Simulation summary

crystal & space group & case & measured & theory & remark & result \\
\hline
cesium rubidium sodium arsenide (Cs$_3$RbNa$_2$As$_2$) & No. 156 & constrained to the Cs$_3$RbNa$_2$P$_2$ lattice & - & PET-OMAD-S (machine-learned potential) & without LO-TO splitting & highest optical phonon frequency at Γ 168 cm-1 \\
VSn$_3$ intermetallic & No. 139 & - & - & r²SCAN & - & average nearest-neighbor distance ⟨d$_{NN}$⟩ 3.196 Å; cell length a 4.548 Å; c lattice constant 8.980 Å; mean distance between the tin site and the 12 closest atoms 3.202 Å \\
Ga$_4$NPSbAs & No. 82 & - & - & r²SCAN & - & calculated direct gap E$_g$,dir 0.939 eV \\
Bi$_2$STeF$_2$ & No. 156 & - & - & optPBE-vdW & - & enthalpy of formation -1.28 eV per atom \\
TiZrCrRu intermetallic & No. 99 & - & - & OFR2 & - & volume per atom 15.6 Å³/atom \\
scandium gallium aluminum nitride (ScGaAl$_2$N$_4$) & No. 156 & - & - & WC & - & calculated band gap 2.90 eV \\
SnSTe & No. 186 & - & - & r2SCAN+D3(BJ) & - & volume per atom 27.1 Å³/atom \\
CaScTiPt$_2$ intermetallic & No. 119 & - & - & PBEsol & - & lowest zone-center optical phonon frequency (negative if imaginary) 96.97 cm-1; ρ$_{ab}$ (phonon-limited, 300 K) 46.28 μΩ cm; c-axis resistivity due to electron-phonon scattering at room temperature 53.04 μΩ cm; electron-phonon coupling strength λ 0.355; electron mean free path at room temperature 4.029 nm \\
AgInSTe & No. 9 & - & - & MACE-MPA-0 (machine-learned potential) & - & enthalpy of formation -0.36 eV per atom \\
francium sodium chloride (Fr$_2$Na$_3$Cl$_5$) & No. 12 & - & - & r²SCAN & - & ρ 3.690 g cm⁻³; average nearest-neighbor distance ⟨d$_{NN}$⟩ 2.907 Å; cell length a 15.45 Å; unit cell dimension b 4.490 Å; c lattice constant 10.93 Å; angle between the a and c axes of the conventional cell 124.7 deg \\
HgGeO3 & R-3c & - & - & LDA & doubtful: it includes the strain energy of another functional's geometry & enthalpy of formation -1.33 eV per atom \\
ZrTiPd intermetallic & No. 129 & +1.6% biaxial strain parallel to (001), zero out-of-plane strain & - & rSCAN & - & electronic DOS in a window of about ±0.2 eV centered on the Fermi energy 0.799 states/eV per atom \\
HfTaTi2N4 & Pmmm & - & - & BLYP & - & electronic DOS in a window of about ±0.2 eV centered on the Fermi energy 0.416 states/eV per atom \\
Ba2Sr2Ti2Te3Se5 & P1 & - & - & PET-OMat-S (machine-learned potential) & - & θ$_D$ from elastic constants 155.5 K \\
palladium telluride (PdTe$_2$) & No. 58 & - & PdTe2 (P-3m1): band gap 0 eV (a metal, no gap) & HSE06 & doubtful: it relaxed to a cell whose proportions differ from the given one's by over 8% & calculated band gap 0.00 eV \\
KHO & Cmc21 & - & - & DD-r2SCANH & - & calculated band gap 8.23 eV \\
PdAl$_2$ intermetallic & No. 225 & - & - & MACE-MPA-0 (machine-learned potential) & - & volume per atom 17.3 Å³/atom \\
Hf2SnS5Te & P1 & - & - & PET-MAD-S 1.6+D3(BJ) (machine-learned potential) & - & volume per atom 24.2 Å³/atom \\
Cu2CrS4 & I-42m & - & - & rVV10 & - & enthalpy of formation -0.49 eV per atom \\
famatinite Cu$_3$SbS$_4$ & - & +2.4% (100) biaxial strain & Cu3SbS4 (I-42m): highest zone-centre phonon 340 cm⁻¹ (nanostructure, micro-Raman) & PET-MAD-S 1.6 (machine-learned potential) & without LO-TO splitting & highest optical phonon frequency at Γ 309 cm-1 \\
copper oxide (Cu$_3$O) & No. 182 & constrained to the Cu$_3$N lattice & - & r²SCAN & without LO-TO splitting & highest optical phonon frequency at Γ 420 cm-1 \\
TaAu & P4/mmm & on the lattice of TaPt & - & r²SCAN & - & lowest zone-center optical phonon frequency (negative if imaginary) 122.9 cm-1 \\
BaCd2C3N6 & C2/m & - & - & HSE06 & - & calculated band gap 3.58 eV \\
Ge4SeTe3 & Cmmm & - & - & PBEsol & - & volume per atom 24.6 Å³/atom \\